DFT results

Q: What does DFT (LDA) give for CoPd3Ge2Si2 in Pm (at 6 GPa)?
A: The average volume per atom is 14 Å^3/atom.

Task: estimate the PET-MAD-S 1.6 (machine-learned potential) result for Al2As2GaP in P3m1.
Answer: average volume per atom 22 Å^3/atom

Q: What does DFT-PBE give for NbO5Ta in Pmn21 (+2.4% biaxial strain in (001), no Poisson relaxation)?
A: The average nearest-neighbor distance ⟨d_NN⟩ is 1.889 Å, the shortest Ta–neighbor distance in the first coordination shell is 1.833 Å and the maximum first-shell bond length around tantalum is 2.213 Å.

Task: estimate the DFT-PBE result for CdPbSe2 in P3m1 (remark: without LO-TO splitting).
Answer: highest-frequency Γ mode without LO–TO splitting 167 cm^-1

Task: estimate the PET-OMat-S+D3(BJ) (machine-learned potential) result for S2SeY2 in P-3m1.
Answer: elastic tensor component C11 46.86 GPa, elastic tensor component C12 27.62 GPa, elastic tensor component C13 15.86 GPa, elastic tensor component C33 24.01 GPa and elastic tensor component C44 -5.92 GPa

Task: estimate the DFT-PBEsol result for InNbO4 in Cmmm.
Answer: E_f -2.3 eV atom⁻¹

Q: What does GLLB-SC give for YScInN3 in I4mm (+1% biaxial strain in the (100) plane)?
A: The electron effective mass m* is 0.23 m₀.

Task: estimate the DFT (LDA) result for ordered W0.5Mo0.5STe in P-6m2.
Answer: average volume per atom 20 Å^3/atom

Task: estimate the PBE+D3(BJ) result for 2H-NbS2 (at 8 gigapascals).
Answer: average volume per atom 17 Å^3/atom

Q: What does DFT-PBEsol give for a 2D slab of BrPZn2 (remark: doubtful)?
A: The electron affinity is 4.0 eV.

Task: estimate the DFT-PBE result for a 2D slab of S4SnTi (in-plane ε_xx = ε_yy = -1%).
Answer: E_vac − E_VBM 6.3 eV

Q: What does DFT (r2SCAN) give for B4V3 in Immm (ε_biax = -1% in the (010) plane)?
A: The DOS within ~0.2 eV of E_F is 0.382 states/eV per atom, the E_strain is 3.770 meV per atom and the average in-plane stress (tensile positive) is -7.139 GPa.

Task: estimate the rev-vdW-DF2 result for rock-salt VC in Fm-3m (-1% biaxial strain in the (001) plane).
Answer: DOS within ~0.2 eV of E_F 0.549 states/eV per atom, average Fermi velocity 4.769 10⁵ m/s, E_strain 4.286 meV per atom and average in-plane stress (tensile positive) -8.003 GPa

Q: What does vdW-DF-C09 give for In2Zn3 in R-3m?
A: The DOS within ~0.2 eV of E_F is 0.268 states/eV per atom.

Q: What does DFT-PBEsol give for ordered Ta0.4Nb0.6C in R-3m (lattice fixed to that of Ta2Nb3N5)?
A: The DOS within ~0.2 eV of E_F is 0.344 states/eV per atom.

Task: estimate the optB88-vdW result for BiCs2F6Na in Fm-3m.
Answer: average volume per atom 19 Å^3/atom
Measurements on it find a volume of 19.40 Å³/atom (diffraction).